Calculated properties

[optB88-vdW] Ti2CS2 [I4/mmm], -0.5% biaxial strain in the (001) plane: mean atomic volume = 17.7 Å³/atom
[HSE] HfSnO₄ [Cmmm]: calculated band gap = 3.84 eV
[PW91] NaCl-type BAs: bulk modulus B0 = 125 GPa; vs measured: BAs (zinc blende, F-43m): bulk modulus = 148 GPa
[r²SCAN] NbWO₄ [I-4m2], biaxially strained by +1.6% in the (001) plane: mean atomic volume = 11.6 Å³/atom
[GGA-PBEsol] PtSb [Fm-3m]: N(E) within ~0.2 eV of EF = 0.468 states/eV per atom, average vF = 11.51 10⁵ m/s, G_VRH = 33.91 GPa, Young's modulus E in the Hill approximation = 94.22 GPa, energy per atom referenced to the P63/mmc structure = 142.3 meV/atom, Poisson's ratio (Hill) = 0.389
[GGA-PBEsol] TaCrP₈ [C2], ε_biax = +2% in the (001) plane, all other strains zero: calculated band gap = 0.00 eV
[GGA-PBEsol] ordered Sn₀.₀₆₂₅Ge₀.₀₆₂₅Si₀.₈₇₅ [P-42m]: lowest zone-center optical phonon frequency (negative if imaginary) = 81.55 1/cm
[DFT-LDA] B₂Te₃ [R-3c]: mean atomic volume = 25.1 Å³/atom